First-principles data

[rigid-ion Morse (force field)] periclase (MgO): volume per atom = 9.5 A^3/atom [measured: volume = 9.34 Å³/atom (diffraction)]
[PBE0@PBE] Mg2H2O3 in #164, two-dimensional structure, 1-layer-thick film: E_vac − E_VBM = 5.53 eV
[PBE] (110)-oriented Pb3SnSeTe3 surface in #123, 6.4 Å thick film: electron affinity = 3.40 eV
[HSEsol] LaCrO3 in R-3c: calculated max. energy gap near E_F = 4.280 eV, calculated HOMO-LUMO gap = 4.280 eV, largest atomic spin magnetic moment = 2.825 Bohr magnetons [measured: LaCrO3 (Pnma): band gap = 3.21 eV (powder); LaCrO3 (orthorhombic perovskite, Pnma): ordered moment = 2.5 μB (for Cr, neutron diffraction)]